Within r2SCAN+rVV10, tetragonal AgCr<sub>2</sub>InTe<sub>4</sub> (space group I-42m, tetragonal) is found to have a V/N of 31.6 Å³ per atom.
hexagonal CGeTaTi (space group P6<sub>3</sub>mc, hexagonal) (no spin) was studied in r2SCAN, where its V/N equals 13.7 Å³ per atom.
Within r2SCAN, hexagonal Be<sub>5</sub>Os<sub>3</sub>Si (space group P-62m, hexagonal) is found to have a V/N of 10.2 Å³ per atom.
Na2MgIn2S5 (space group R3m) was studied in r2SCAN, where its V/N equals 20.6 Å³ per atom.
Within r2SCAN, Cr6GaGe (space group Pm-3) is found to have a V/N of 13.1 Å³ per atom.
Within r2SCAN+rVV10, monoclinic AcBr<sub>7</sub>Sn<sub>2</sub> (space group P2<sub>1</sub>/m, monoclinic) is found to have a V/N of 31.9 Å³ per atom.
MnCuGa4 (space group P42/mmc) was studied in r2SCAN, where its V/N equals 15.6 Å³ per atom.
Within r2SCAN, tetragonal AlGaMn (space group I4mm, tetragonal) is found to have a V/N of 14.5 Å³ per atom.
triclinic rubidium hydrogen sulphate (space group P1, triclinic) was studied in rev-vdW-DF2, where its V/N equals 14.7 Å³ per atom. In the lab, RbHSO4 (P21/c) shows a volume of 15.04 Å³/atom (diffraction).
Within r2SCAN+D4, tetragonal Ag<sub>2</sub>Hg<sub>3</sub>I<sub>8</sub> (space group P-42m, tetragonal) is found to have a V/N of 40.7 Å³ per atom.
Within r2SCAN, orthorhombic AuKNa<sub>2</sub>O<sub>2</sub> (space group Pnnm, orthorhombic) is found to have a V/N of 17.9 Å³ per atom. In experiments on AuKNa2O2 (Pnnm), the volume is 18.71 Å³/atom (diffraction).
Within r2SCAN+U, orthorhombic BeMgMnO<sub>4</sub> (space group Pnma, orthorhombic) is found to have a V/N of 9.2 Å³ per atom.